{"compound": "orthorhombic cobalt ditelluride", "space_group": "No. 58", "system": "(010) facet, t_film = 12.6 Å", "lab value": "bulk CoTe2 (Pnnm): band gap 0 eV (a metal, no gap)", "method": "DFT-PBEsol", "theoretical E_gap [eV]": 0.00}
{"compound": "ordered Sn0.5Ge0.5", "space_group": "No. 156", "method": "PBEsol+D3(BJ)", "theoretical E_gap [eV]": 0.00}
{"compound": "WPdGe", "space_group": "No. 189", "method": "DFT-PBE", "theoretical E_gap [eV]": 0.00}
{"compound": "antimony(III) bromide (SbBr3)", "space_group": "No. 148", "system": "two-dimensional crystal, 4-layer-thick film", "method": "PBE+D3(BJ)", "theoretical E_gap [eV]": 2.33}
{"compound": "ReRh", "system": "(110)-oriented film, ≈10-Å-thick layer, film plane {100} in the underlying cubic frame", "method": "PW91", "theoretical E_gap [eV]": 0.00}
{"compound": "Sn2F3I", "space_group": "No. 63", "system": "(110) facet, t_film = 4.1 Å", "method": "HSE06@PBE", "theoretical E_gap [eV]": 3.56}
{"compound": "MgGaN", "space_group": "No. 129", "method": "DFT-PBE", "theoretical E_gap [eV]": 0.00}
{"compound": "Ti2SnGeO8", "space_group": "No. 71", "method": "PBE0", "theoretical E_gap [eV]": 3.98}
{"compound": "stishovite (silicon(IV) oxide)", "system": "(100) facet, t_film = 16.9 Å", "lab value": "bulk SiO2 (P42/mnm): optical gap 8.75 eV (single crystal, 290 K, optical absorption threshold)", "method": "SCAN", "theoretical E_gap [eV]": 5.27}
{"compound": "HfSnO4", "space_group": "No. 65", "system": "(100) facet, t_film = 13.5 Å", "method": "DFT (LDA)", "theoretical E_gap [eV]": 1.43}
{"compound": "bct elemental tin", "space_group": "No. 139", "system": "(110) facet, t_film = 15.1 Å", "lab value": "bulk Sn (α): band gap 0.0 eV (0 K, direct)", "method": "DFT-PBE", "theoretical E_gap [eV]": 0.00}
{"compound": "HfO2", "space_group": "P42/nmc", "system": "(100) surface, 7.1 Å film", "lab value": "bulk HfO2 (monoclinic, P21/c): band gap 5.7 eV", "method": "HSE06@PBE", "theoretical E_gap [eV]": 5.52}